First-principles data

[r2SCAN+rVV10] CsTlCdSe2 (space group C2/m): number of electrons in occupied 5p states per Cs atom = 5.9, band center ε_5p − E_VBM of occupied Cs states = -8.34 eV, number of electrons in occupied 6s states per Tl atom = 1.8, band center ε_6s − E_VBM of occupied Tl states = -4.61 eV, number of electrons in occupied 6p states per Tl atom = 1.2, number of electrons in occupied 4d states per Cd atom = 10
[r²SCAN] Co2Ga2Sn (space group P-3m1) (remark: metallic, and in good metals electrons carry most of the heat): B/G = 1.96, longitudinal sound velocity v_L = 5.01 km s⁻¹, speed of sound (transverse waves) = 2.76 km s⁻¹, mean sound velocity v_m = 3.08 km s⁻¹, Debye characteristic temperature = 372 K, minimum phonon thermal conductivity = 0.97 W/mK
[r²SCAN] CuO (space group I4/m): B/G = 2.20, longitudinal sound velocity v_L = 5.22 km s⁻¹, speed of sound (transverse waves) = 2.78 km s⁻¹, mean sound velocity v_m = 3.10 km s⁻¹, Debye characteristic temperature = 412 K, minimum phonon thermal conductivity = 1.2 W/mK; vs experiment: CuO (C2/c): Debye temperature 390 K (calorimetric, low-temperature heat capacity)
[r²SCAN] La8AuSn2 (space group C2/m, no. 12): real part of the dielectric constant at a wavelength of 633 nm = -5.3, imaginary dielectric function ε_2(633 nm) = 19